2H-InAs | r²SCAN (remark: doubtful: the gap is so narrow that the bands may be crossed or inverted) | calculated VBM–CBM gap: 0.13 eV [experimental value: InAs (wurtzite, P63mc): band gap = 0.44 eV (nanostructure, 300 K, polarized photocurrent spectroscopy)]
In2Al5PAs6 (Cm, no. 8) | r²SCAN | V/N: 23.9 Å3/atom
Pb2CGe (Pm, no. 6) | GGA-PBE | calculated VBM–CBM gap: 0.00 eV
NiAuCu2Sn4 (P3m1, no. 156) | LDA | electronic density of states near the Fermi level (within about 0.2 eV): 0.349 states/eV per atom
PbSnI4 (R-3m) | rev-vdW-DF2 | V/N: 41.7 Å3/atom
Th2Sn (I4/mcm) | optB88-vdW (remark: doubtful: it includes the strain energy of another functional's geometry) | E_f: -0.45 eV per atom
rock-salt YN | r2SCAN+rVV10 | V/N: 14.6 Å3/atom [experimental value: volume = 14.65 Å³/atom (diffraction)]
NaYAsBr (R3m), -1% biaxial strain in the (0001) plane | GW (G0W0@PBEsol) | calculated VBM–CBM gap: 2.78 eV